10H-SiC (P3m1): theory against experiment

### Volume
| source | value | notes |
|---|---|---|
| measured | 10.34 Å³/atom | diffraction |
| HSE06 hybrid DFT | 10.28 Å³/atom | calculated |
| optB86b-vdW | 10.45 Å³/atom | calculated |
| PET-OMat-S (machine-learned potential) | 10.49 Å³/atom | calculated |
| r2SCAN meta-GGA | 10.33 Å³/atom | calculated |
| HSEsol | 10.18 Å³/atom | calculated |
| SevenNet-l3i5 (machine-learned potential) | 10.49 Å³/atom | calculated |
| r²SCAN+D4 | 10.25 Å³/atom | calculated |
| AM05 | 10.32 Å³/atom | calculated |
| PET-MAD-S 1.6 (machine-learned potential) | 10.35 Å³/atom | calculated |
| DFT (PBEsol) | 10.33 Å³/atom | calculated |
| PET-MAD-S 1.6+D3(BJ) (machine-learned potential) | 10.24 Å³/atom | calculated |
| DFT-LDA | 10.14 Å³/atom | calculated |
| DFT (PBE) | 10.5 Å³/atom | calculated |
| GFN1-xTB (tight binding) | 11.29 Å³/atom | calculated |

### Lattice constant a
| source | value | notes |
|---|---|---|
| measured | 3.08 Å | 10H |
| DFT (PBE) | 3.094 Å | calculated |
| DFT-LDA | 3.059 Å | calculated |
| r2SCAN meta-GGA | 3.077 Å | calculated |
| DFT (PBEsol) | 3.079 Å | calculated |
| HSE06 hybrid DFT | 3.071 Å | calculated |

### Lattice constant c
| source | value | notes |
|---|---|---|
| measured | 25.18 Å | 10H |
| measured | 25.184 Å | α-SiC X, hexagonal |
| measured | 25.183 Å | diffraction |
| DFT (PBE) | 25.31 Å | calculated |
| HSE06 hybrid DFT | 25.12 Å | calculated |
| r2SCAN meta-GGA | 25.18 Å | calculated |
| DFT (PBEsol) | 25.18 Å | calculated |
| DFT-LDA | 25.02 Å | calculated |